Simulation summary

| Formula | Symmetry | Case | Theory | Result | expt. |
|---|---|---|---|---|---|
| hexagonal TiMo2C3 | #187 | biaxially strained by +3% in the (0001) plane | DFT-PBE | lattice constant a 3.032 Å; lattice constant c 16.59 Å; density 6.933 g/cm³; mean distance to the nearest neighbour 2.206 Å; shortest distance from Mo to its first shell of neighbours 2.180 Å; longest distance from Mo to its first shell of neighbours 2.253 Å | - |
| orthorhombic Nb2O5 (niobium pentoxide) | #25 | biaxially strained by -0.5% in the (010) plane | SevenNet-0 (machine-learned potential) | volume 13.0 Å³/atom | unstrained Nb2O5 (C2/c): volume = 11.91 Å³/atom (diffraction) |